compound	symmetry	system	experiment	functional	result
CsNaTe	P4/nmm	-	-	HSE06, on r²SCAN's cells	HSE06 gap's slope with pressure 193.2 meV per GPa
H7NSi	R3m, rhombohedral	-	-	HSE06	calculated least direct gap 6.30 eV
In11Rh3	Pm, monoclinic	-	-	r2SCAN	energy of formation -0.30 eV per atom
Au3Cs3P2	Cmce, orthorhombic	-	-	r²SCAN+rVV10	energy of formation -0.58 eV per atom
RbCuF4	I4/mcm	no spin	-	r²SCAN+U	calculated least direct gap 2.11 eV
B2Mn2O6Zn	P21212, orthorhombic	-	-	r²SCAN+U	density 4.37 g/cm³
MnO4Pb2	Fmm2, orthorhombic	-	MnO4Pb2 (P-421c): volume 14.98 Å³/atom (diffraction)	r²SCAN+rVV10	volume 13.2 Å³ per atom
rock-salt MnTe	Fm-3m	-	MnTe (P63/mmc): formation enthalpy -111.3 kJ/mol (powder, 298 K, calorimetry)	r²SCAN+rVV10	energy of formation -0.51 eV per atom
AsOsPo	P21/c, monoclinic	-	-	r2SCAN	volume 21.4 Å³ per atom
F6Ni2Sb	P-31m, trigonal	-	-	r²SCAN+rVV10	volume 13.3 Å³ per atom
Ni4Si2Y	I4/mcm, tetragonal	-	-	r2SCAN	bulk modulus 174 GPa
BaCrF6K	F-43m, cubic	-	-	r²SCAN+U	energy of formation -3.49 eV per atom